When monoclinic InGaPAs (Cm) (+3% uniaxial strain parallel to [001]) is calculated with r²SCAN, the lattice parameter a is 13.52 angstrom, the unit-cell parameter b is 4.054 angstrom, the length of lattice vector c is 7.292 angstrom, the D_calc is 4.899 g/cm³, the avg. NN distance r_NN is 2.453 angstrom and the smallest first-neighbour distance of indium is 2.529 angstrom.

We ran r2SCAN+rVV10 on monoclinic Ag₉Zn₂ (C2/m) and found that its density of electronic states g(E) within roughly 0.4 eV on either side of the Fermi level is 0.260 states/eV per atom.

We ran r²SCAN on rhombohedral Zr₂Mo₂CrC₅ (R3m) (+2% strain along the [0001] axis, no transverse cell relaxation) and found that its density of electronic states g(E) within roughly 0.2 eV on either side of the Fermi level is 0.254 states/eV per atom, its spin polarization near the Fermi level is 10.36 %, its maximum atom-resolved spin moment is 2.292 Bohr magnetons, its energy relative to the unstrained structure is 6.282 meV/atom and its longitudinal stress in uniaxial tension (+) or compression (−) is 8.917 GPa.

When cubic Mn₃Ge (Pm3̄m) is calculated with r²SCAN, the total magnetic moment per atom is 2.30 μ_B/atom. In experiments on Mn3Ge (D0_22, I4/mmm), the saturation moment per atom is 0.23 μB (298 K, composition Mn3.4Ge).

When In4Al2P5As (P3m1) (-0.8% biaxial strain in the (0001) plane) is calculated with vdW-DF-C09, the calculated smallest valence-to-conduction band gap at the same k-point is 0.903 eV.

We ran SevenNet-0 (machine-learned potential) on orthorhombic Fe₂CoNi₅ (Pmmm) and found that its V/N is 11.1 Å^3/atom.

When tetragonal ScMnPd₂ (P4/mmm) is calculated with GGA-PBEsol (remark: without LO-TO splitting), the ω_max(Γ) is 252 cm^-1.

When orthorhombic chrome carbide (Cmcm) (+3% biaxial strain in (001), no Poisson relaxation) is calculated with r²SCAN, the density of electronic states g(E) within roughly 0.2 eV on either side of the Fermi level is 0.754 states/eV per atom, the energy relative to the unstrained structure is 34.31 meV/atom and the average in-plane stress (σ_xx + σ_yy)/2 (tensile > 0) is 19.39 GPa.

We ran PET-MAD-S 1.6 (machine-learned potential) on cubic La₂SbSe (Fd3̄m) (-1.2% equibiaxial strain in (001)) and found that its energy relative to the unstrained structure is 4.701 meV/atom and its average in-plane stress (σ_xx + σ_yy)/2 (tensile > 0) is -2.036 GPa.

We ran rev-vdW-DF2 on trigonal HfSbTe₄ (P3̄m1) (C2/m ordered phase, 0% dissimilar pairs) and found that its V/N is 31.5 Å^3/atom.

We ran GGA-PBEsol on Co2Ir6Ni (Fmmm) (on the lattice of Co2Pt6Ni) and found that its total magnetic moment per atom is 0.37 μ_B/atom.

When monoclinic HfZrSTeSe₂ (Pm) is calculated with HSE03, the calculated smallest valence-to-conduction band gap at the same k-point is 0.546 eV.

When orthorhombic niobium(V) oxide (Pmma) (+1% equibiaxial strain in (001)) is calculated with r²SCAN, the lattice parameter a is 7.439 angstrom, the unit-cell parameter b is 3.877 angstrom, the length of lattice vector c is 6.147 angstrom, the D_calc is 4.980 g/cm³, the avg. NN distance r_NN is 1.939 angstrom and the smallest first-neighbour distance of oxygen is 1.912 angstrom. As measured, unstrained Nb2O5 (phase not stated) has a density of 4.6 g/cm³ (given as specific gravity).

We ran r²SCAN on trigonal InAl₅N₆ (P3m1) (-1% equibiaxial strain in (0001)) and found that its ε_zz (z normal to the (0001) plane) is 0.534 %.

We ran MACE-MPA-0 (machine-learned potential) on monoclinic Ni₃Sb₄ (C2/m) and found that its bulk modulus is 92 GPa.

When orthorhombic Mg₄N₂Se (Cmcm) is calculated with GGA-PBEsol, the conduction-band effective mass is 0.14 m_e.

When rhombohedral AgCu (R3̄m) (-0.75% uniaxial strain parallel to [0001]) is calculated with r²SCAN, the strain averaged over the two transverse directions is 0.225 %.

We ran SevenNet-l3i5 (machine-learned potential) on cubic lithium peroxide (Fm3̄m) and found that its V/N is 8.4 Å^3/atom. In the lab, LiO (P63/mmc) shows a volume of 8.37 Å³/atom (diffraction).

We ran r2SCAN+D3(BJ) on monoclinic C₂H₁₂Ga₂N₂ (P2₁/c) (at p = 8 GPa) and found that its lowest zone-centre optic mode frequency (negative when imaginary) is 49.19 cm^-1.

When orthorhombic SnH₃Cl (Cmc2₁) is calculated with TASK, the direction-averaged hole mass m_h (harmonic mean) is 1.844 m_e.

When triclinic C₁₃H₁₆Ru (P1̄) (at p = 8 GPa) is calculated with r2SCAN0, the calculated band-gap energy is 5.02 eV.

When In4PSb3 (R3m) (-2.25% uniaxial strain along [0001]) is calculated with PET-OMat-S (machine-learned potential), the energy relative to the unstrained structure is 4.082 meV/atom and the longitudinal stress in uniaxial tension (+) or compression (−) is -1.663 GPa.

When hexagonal UCoAl (P6̄2m) (+1.5% equibiaxial strain in (0001)) is calculated with GGA-PBEsol, the spin polarization near the Fermi level is 52.52 % and the average in-plane stress (σ_xx + σ_yy)/2 (tensile > 0) is 2.360 GPa.

We ran r2SCAN+D3(BJ) on tetragonal CFN (P4/nmm) and found that its ΔE_f is -0.10 eV atom⁻¹.

When orthorhombic copper indium sulfide (Fdd2) (atomic ordering with I4̄ symmetry) is calculated with GGA-PBEsol, the energy relative to the ordered I4̄2d structure is 0.000 meV/atom.

When cubic ferroferric oxide (-1% uniaxial strain parallel to [110]) is calculated with GGA-PBEsol, the total magnetic moment per atom is 0.57 μ_B/atom. Experimentally, unstrained Fe3O4 (spinel, Fd-3m) has a saturation moment per atom of 0.6 μB (from saturation magnetisation).

We ran HSE on trigonal SnAs₄Se₇ (P3̄m1) (+2.4% uniaxial strain parallel to [112̄0]) and found that its calculated band-gap energy is 0.37 eV.

We ran SevenNet-0+D3(BJ) (machine-learned potential) on orthorhombic Cd₂BiPS₆ (Cmc2₁) and found that its ΔE_f is -0.47 eV atom⁻¹.

We ran SevenNet-0 (machine-learned potential) on Li2MgSn (F-43m) and found that its V/N is 19.8 Å^3/atom.

We ran optB88-vdW on hexagonal Ti₂NbCu₆ (P6/mmm) and found that its V/N is 13.3 Å^3/atom.

We ran r2SCAN+rVV10 on La2PbI2 (R-3m) and found that its direction-averaged hole mass m_h (harmonic mean) is 0.627 m_e.

We ran r²SCAN on tetragonal Cu₇Co (I4/mmm) and found that its total magnetic moment per atom is 0.00 μ_B/atom.